At the MACE-MPA-0 (machine-learned potential) level, Ca7Sb3O2 (I4/mmm) shows an atomic volume of 25.2 Å³ per atom.
At the r2SCAN level, InAl2GaSb3As (Pm) ((001) biaxial strain, ε = -1%) shows an atomic volume of 28.6 Å³ per atom.
At the PBEsol level, ZnMn2TiO6 (R3) ((0001) biaxial strain, ε = -0.75%) shows an atomic volume of 9.8 Å³ per atom.
At the GFN1-xTB (tight binding) level, ordered Si0.5Ge0.25Sn0.25 (Pmm2) shows an atomic volume of 24.7 Å³ per atom.
At the r2SCAN+rVV10 level, SbNi8CuSn2 (P3m1) shows an atomic volume of 12.6 Å³ per atom.
At the OFR2 level, Nb3C2N (Immm) shows an atomic volume of 11.0 Å³ per atom.
According to PBEsol, Ba3HfTiMnO9 (P3m1) has an atomic volume of 12.7 Å³ per atom.
When TaTe2 (C2/m) at ambient pressure is measured, the volume is 26.32 Å³/atom (diffraction). At the r2SCAN+rVV10 level, TaTe2 (R3m) (at 6 GPa) shows an atomic volume of 24.4 Å³ per atom.